Simulation summary

PBE+D3 predicts that rock-salt MgS (Fm-3m) has a static dielectric constant ε$_{0}$ of 14.0. In experiments on it, the static permittivity is 11 (rock salt).

r2SCAN+rVV10 gives NiSO$_{4}$ (Cmcm) a spin magnetic moment μ$_{S}$ on the nickel atom of 1.68 Bohr magnetons. Experiment gives it an ordered moment of 2.1 μB (CrVO4 type, for Ni, neutron diffraction).

r2SCAN+rVV10 predicts that AgBiP$_{2}$Se$_{6}$ (R$\bar{3}$) has a cell length a of 6.665 Å and a cell parameter along the c axis of 40.044 Å. Experiment gives it a = 6.652, c = 39.615 Å (single crystal, 298 K, single-crystal X-ray diffraction).

PBE gives cotunnite (PbCl2) (Pnma) a formation energy from the elements of -1.20 eV/atom. As measured, it has a formation enthalpy of -359.6 kJ/mol (PbCl2 structure).

PBEsol+U gives Eu$_{2}$W$_{3}$O$_{12}$ (europium tungsten oxide) (C2/c) (remark: of the electrons alone, at long wavelengths, on the crystal relaxed again in that, with a U of 8.8 eV on Eu and 6.2 eV on W) a refractive index (RI) of 2.04 and an optical birefringence of 0.0449.

BEEF-vdW predicts that L12 ZrRh$_{3}$ has a bulk modulus of 200 GPa.

vdW-DF3-opt2 predicts that NaCeP$_{2}$Se$_{6}$ (P2$_{1}$/c) has a formation energy from the elements of -0.73 eV/atom.

r2SCAN+rVV10 predicts that orthorhombic YFeO3 (Pnma) has a V/N of 11.1 Å³ per atom. Experimentally, it has a volume of 11.19 Å³/atom (diffraction).

r2SCAN0 gives Tl$_{3}$PS$_{4}$ (Pnma) (on the r2SCAN+rVV10 structure) a calculated smallest direct band-gap energy E$_{g}$,dir of 3.50 eV. As measured, Tl3PS4 (Pnma) has a band gap of 2.2 eV (from P K emission and absorption edges, error 0.3 eV, X-ray emission and absorption).

vdW-DF3-opt2 gives rock-salt NaBr (Fm-3m) (remark: without LO-TO splitting) a top zone-centre optical mode of 143 cm^-1. In experiments on NaBr (Fm-3m), the highest zone-centre phonon is 135 cm⁻¹ (film, far-infrared transmission).

optB86b-vdW predicts that monoclinic NaSbS$_{2}$ (C2/c) has a calculated E$_{g}$ of 0.66 eV. Experiment gives it an optical gap of 1.73 eV (at room temperature, by diffuse reflectance, on a powder).

PBE gives CoS2 (Pa-3) a cell length a of 5.508 Å. In experiments on it, a = 5.535 Å.

r2SCAN predicts that monoclinic Na$_{3}$AlF$_{6}$ has a cell length a of 5.354 Å, a unit-cell edge length b of 5.585 Å, a cell parameter along the c axis of 9.361 Å and a unit-cell angle β of 124.57 degrees. In the lab, Na3AlF6 (P21/c) shows a = 5.414 Å (monoclinic alpha phase, 295 K, P21/n setting, diffraction, on the paper's own axes).

PBE predicts that A15 Nb$_{3}$Al has a V/N of 17.5 Å³ per atom.

HSE06 gives LuNi$_{2}$B$_{2}$C (I4/mmm) a θ$_{Debye}$ of 454 K. In the lab, it shows a Debye temperature of 360 K (calorimetric, specific heat).

revPBE+D3 predicts that ScRh3 (Pm-3m) has a formation energy from the elements of -0.64 eV/atom. Experimentally, ScRh3 (Pm-3m) has a formation enthalpy of -207 kJ/mol (give or take 0.015, by direct synthesis calorimetry).